Calculated properties

higher manganese silicide Mn₄Si₇, +1.6% strain along [001], no Poisson relaxation by GGA-PBEsol => harmonic average of the effective mass of holes over crystal directions 1.996 m_e, elastic strain energy 3.574 meV per atom, uniaxial stress (tension positive) 6.052 GPa
C6FI2N3O6 (C2) by r2SCAN+D4 => harmonic average of the effective mass of holes over crystal directions 4.333 m_e
Na₂BeGeP₂ (P3m1) by r²SCAN => harmonic average of the effective mass of holes over crystal directions 0.712 m_e, median optical transition energy 4.160 eV
RbLi₂BrCl₂ (Immm), under uniaxial strain of -1.6% in the [010] direction by HSE (remark: doubtful) => harmonic average of the effective mass of holes over crystal directions 1.508 m_e
Cu₃TaS₃Te (R3m) by GGA-PBEsol => harmonic average of the effective mass of holes over crystal directions 0.575 m_e, polycrystalline shear modulus in the Voigt-Reuss-Hill approximation 27.79 GPa, aggregate Young's modulus Y (VRH) 68.96 GPa, second-order elastic constant C11 76.51 GPa, second-order elastic constant C12 22.31 GPa
Y₂O₂Te (I4/mmm), +1% (110) biaxial strain by optB88-vdW => harmonic average of the effective mass of holes over crystal directions 0.445 m_e, elastic strain energy 2.003 meV per atom, average in-plane stress (tensile positive) 1.637 GPa
ordered Pb₂ZnSe₁.₅Te₁.₅ (C2/m) by r²SCAN (remark: doubtful) => harmonic average of the effective mass of holes over crystal directions 0.228 m_e
2H-WS₂ (P6₃/mmc) by GFN1-xTB (tight binding) (remark: doubtful: it relaxed to a cell whose proportions differ from the given one's by over 8%) => harmonic average of the effective mass of holes over crystal directions 0.640 m_e; vs expt.: WS2 (single-layer 2H, P63/mmc): hole mass = 0.45 m_e (monolayer, doped, 85 K, ARPES)